Simulation summary

1. BiSrSb (P21/m): r2SCAN E_form -0.7 eV atom⁻¹
2. Sr2LuPaO6 (P21/c): r2SCAN total magnetic moment per atom 0.0 μ_B/atom
3. cubic CoO (Fm-3m): r2SCAN computed VBM–CBM gap 0.9 eV
4. Mn3Ag2O8 (R-3m): r2SCAN+U average volume per atom 11 Å³/atom
5. RhHf2 (I4/mcm): r2SCAN computed VBM–CBM gap 0.0 eV [measured: RhHf2 (Ti2Ni type, Fd-3m): band gap 0 eV (a metal, no gap)]
6. LaMgBeH7 (P1): HSE06 computed VBM–CBM gap 3.8 eV
7. MoLaBaO4 (I4mm): r2SCAN total magnetic moment per atom 0.0 μ_B/atom
8. BiAuBa (P63/mmc): HSE06 computed VBM–CBM gap 0.0 eV
9. NbScRa2O6 (P4mm): r2SCAN crystallographic density D_x 7.80 g cm⁻³, energy of cohesion 6.35 eV atom⁻¹
10. Nb3CuS6 (P3m1): r2SCAN maximum local magnetic moment 0.45 μ_B, magnetisation μ_0M 0.05 T, magnitude of the spin polarisation P at the Fermi energy 35 %, FM stabilisation energy against the most favourable competing order 0.0 meV per magnetic atom
11. (C2H3N)2(Br2) (C2/m): vdW-DF2 crystallographic density D_x 1.94 g cm⁻³
12. PbCa2SrO (Pmma): r2SCAN crystallographic density D_x 5.34 g cm⁻³, energy relative to competing phases 27 meV atom⁻¹, energy of cohesion 4.04 eV atom⁻¹, DOS at E_F 0.00 per eV per atom
13. CmPt (Pnma): r2SCAN maximum local magnetic moment 6.80 μ_B, magnetisation μ_0M 0.00 T, magnitude of the spin polarisation P at the Fermi energy 0.0 %, FM stabilisation energy against the most favourable competing order -15 meV per magnetic atom
14. Mo3Sb7 (Im-3m): r2SCAN+D4 average volume per atom 22 Å³/atom
15. Ta2Hf2O9 (P-1): r2SCAN average volume per atom 10 Å³/atom
16. AuCd (P-31m): r2SCAN average volume per atom 20 Å³/atom [measured: AuCd (Pm-3m): volume 18.30 Å³/atom (diffraction)]
17. NaCo2F6 (P1): r2SCAN+U maximum local magnetic moment 3.12 μ_B, magnetisation μ_0M 0.10 T, FM stabilisation energy against the most favourable competing order -88 meV per magnetic atom
18. perovskite VNaF3, bands: r2scan: r2SCAN frontier d-band width W 0.84 eV, largest hopping integral in the frontier d bands 0.112 eV, frontier d-level spread 0.06 eV
19. CoWO4·H2O (C2/c): r2SCAN+U total magnetic moment per atom 0.0 μ_B/atom
20. Ag3TeO3 (R-3): r2SCAN total magnetic moment per atom 0.0 μ_B/atom
21. LaLuAl2O6 (Pmc21): r2SCAN total magnetic moment per atom 0.0 μ_B/atom
22. TeOF2 (P41): HSE06 computed VBM–CBM gap 5.9 eV
23. BaTi2Rh4Ge2 (P4/mmm): r2SCAN total magnetic moment per atom 0.0 μ_B/atom
24. α-SnCsBr3: r2SCAN+rVV10 crystallographic density D_x 4.24 g cm⁻³, energy relative to competing phases 6 meV atom⁻¹, energy of cohesion 3.09 eV atom⁻¹
25. MnNaSb (Pnma): r2SCAN+rVV10 E_form -0.4 eV atom⁻¹
26. BaSe (P63/mmc): r2SCAN+rVV10 total magnetic moment per atom 0.0 μ_B/atom
27. NiNa2F5 (Immm), element: Ni: PBEsol+U+V mean U_LR 7.62 eV, average metal–ligand intersite Hubbard V from linear response 1.12 eV, d-state share of the valence band edge calculated with PBEsol+U+V 21 %
28. (As4S4)(SBr2) (P1): r2SCAN+D4 E_form -0.1 eV atom⁻¹
29. CsMnFeSe3 (Ama2): r2SCAN+rVV10 computed minimum direct band gap 0.68 eV
30. ThBiTe (P4/nmm): r2SCAN+rVV10 total magnetic moment per atom 0.0 μ_B/atom
31. Pt2SrGe (Cmcm): PBE average volume per atom 22 Å³/atom
32. Tl4CsBrF4 (Cmcm): r2SCAN+rVV10 E_form -1.9 eV atom⁻¹